Computed values

Zn2Pt2Ca (No. 139) / DFT-r2SCAN / volume per atom 18.6 Å³ per atom
Zn2NaGe2 (No. 139) / DFT-PBE / volume per atom 19.7 Å³ per atom
Mg3Ga (Pm-3m) / DFT-r2SCAN / volume per atom 20.1 Å³ per atom
WTi2Ge2 (No. 26) / DFT-r2SCAN / volume per atom 15.5 Å³ per atom
Li2Sn3 (P4/mmm) / DFT-r2SCAN / volume per atom 22.0 Å³ per atom
ThBC (No. 63) / DFT-PBE / volume per atom 14.6 Å³ per atom
GaCoZr (No. 189) / DFT-r2SCAN / volume per atom 15.5 Å³ per atom
CsAlH4 (cesium alanate) (No. 141) / DFT-r2SCAN / volume per atom 19.0 Å³ per atom
PtHfGe (No. 62) / r2SCAN+D4 / volume per atom 16.7 Å³ per atom
RhCu2RbBr6 (No. 162) / r2SCAN+rVV10 / volume per atom 30.3 Å³ per atom
ZnBeLi2As2 (No. 115) / DFT-r2SCAN / volume per atom 16.0 Å³ per atom
Nb2CuN (P63/mmc) / DFT-PBE / volume per atom 13.9 Å³ per atom
SnZn5La2 (No. 63) / r2SCAN+rVV10 / volume per atom 21.3 Å³ per atom; vs observed: volume 21.76 Å³/atom (200 K, diffraction)
Ca2AlNbO6 (R-3) / DFT-r2SCAN / volume per atom 11.1 Å³ per atom
Sb2TeI (No. 166) / rev-vdW-DF2 / volume per atom 35.1 Å³ per atom
HgRuCsAs (No. 64) / DFT-r2SCAN / volume per atom 29.8 Å³ per atom